compound  space group  case  theory  remark  result  measured
lutetium tantalum germanide LuTaGe$_{4}$  Amm2, orthorhombic  -  DFT-PBEsol  doubtful: it relaxed to a cell whose proportions differ from the given one's by over 8%  electronic DOS in a window of about ±0.2 eV centered on the Fermi energy 0.282 states/eV per atom; G$_{VRH}$ 70.36 GPa; isotropic Young's modulus in the Voigt–Reuss–Hill (VRH) scheme 174.2 GPa; Poisson's ratio (Hill) 0.238; aggregate compressional wave velocity V$_{P}$ 4.482 km/s; isotropic aggregate V$_{S}$ 2.629 km/s  -
intermetallic V$_{2}$Al  I4/mmm, tetragonal  -  DFT-r2SCAN  -  a 3.113 Å; c 8.689 Å; mass density 5.084 g/cm^3; mean NN distance 2.566 Å  -
intermetallic Zr$_{3}$In$_{2}$Zn  P4/mmm, tetragonal  -  r2SCAN+SOC  -  calculated electronic band gap 0.00 eV  -
indium zirconium fluoride In$_{2}$ZrF$_{6}$  P$\bar{3}$m1, trigonal  under biaxial strain of -1.2% in the (0001) plane  DFT-HSE06  -  calculated electronic band gap 3.82 eV  -
bismuth orthotantalate  I4$_{1}$/a, tetragonal  -  DFT-HSE06  -  enthalpy of formation -2.18 eV/atom  -
intermetallic Ta$_{2}$VCrCo$_{2}$  C2/m, monoclinic  -  DFT-r2SCAN  -  mean distance between the chromium site and the 6 closest atoms 2.405 Å  -
intermetallic Ti$_{5}$Fe  P4/mmm, tetragonal  -  HSE12s  without LO-TO splitting  highest Γ-point phonon frequency 339 1/cm  -
LaPtZnAl2  I4mm  -  r2SCAN+D3(BJ)-ATM  -  enthalpy of formation -0.85 eV/atom  -
AlInPSb  Pm, monoclinic  -  DFT-HSE06  -  mass density 4.502 g/cm^3; mean NN distance 2.516 Å; a 6.022 Å; b-axis length 4.245 Å; c 8.500 Å; lattice parameter β (conventional cell) 90.06 degrees  -
hexagonal close-packed ruthenium metal  -  +3% strain along the [11$\bar{2}$0] axis, no transverse cell relaxation  EAM (force field)  -  lowest Γ-point phonon frequency excluding acoustic modes (imaginary reported as negative) 173.0 1/cm  -
intermetallic Au$_{3}$Cu$_{5}$  Cmmm, orthorhombic  under biaxial strain of +2.4% in the (001) plane  EAM (force field)  without LO-TO splitting  highest Γ-point phonon frequency 218 1/cm  -
GeMo$_{2}$SiSb$_{2}$  P$\bar{4}$m2, tetragonal  -  WC  -  atomic volume 17.9 Å³ per atom  -
Pb$_{6}$S$_{3}$SeTe$_{2}$  C2/m, monoclinic  [010], [100] shear strain component = +5.4%  DD-RSH-CAM  -  calculated direct band gap 0.609 eV  -
intermetallic Ag$_{2}$Au  I4/mmm, tetragonal  -  OFR2  -  atomic volume 16.9 Å³ per atom  -
MgZn4S5  R3m  -  DFT (LDA)  -  CBM effective mass 0.17 mₑ  -
LaYGa2In2  P-3m1  -  TM  doubtful: it includes the strain energy of another functional's geometry  enthalpy of formation -0.60 eV/atom  -
intermetallic NiPtAu$_{2}$  P2/m, monoclinic  -  DFT-HSE06  -  atomic volume 15.8 Å³ per atom  -
Sr3Al2As4  C2/c  +1.5% biaxial strain in the (100) plane, other dimensions held  DFT-r2SCAN  -  mean NN distance 2.704 Å; shortest As–X distance (X in the first shell) 2.487 Å; maximum first-shell bond length around arsenic 2.548 Å  -
Ca3Tl3SeS2Cl3  Cm  +2% uniaxial strain along [100]  r2SCAN+rVV10  -  atomic volume 28.3 Å³ per atom  -
EuMnSbF  Pmmn  at 1.5 GPa  DFT-HSE06  -  magnetization M 0.00 μB/atom  -
silver arsenide AgAs  P$\bar{3}$m1, trigonal  -  DFT-PBEsol  -  enthalpy of formation 0.20 eV/atom  -
InGa2BAs4  Pmm2  -  DFT-PBEsol  without LO-TO splitting  highest Γ-point phonon frequency 549 1/cm  -
intermetallic TaNbMoAu  F$\bar{4}$3m, cubic  -  DFT-HSE06  -  electronic DOS in a window of about ±0.2 eV centered on the Fermi energy 0.639 states/eV per atom; avg. Fermi velocity v$_{F}$ 4.318 10⁵ m/s  -
MoO3-II  P21/m  +4.5% biaxial strain in the (001) plane  HISS  -  calculated direct band gap 5.294 eV  MoO3 (orthorhombic alpha-MoO3, Pnma): smallest direct gap = 3.2 eV (nanostructure, diffuse reflectance spectroscopy)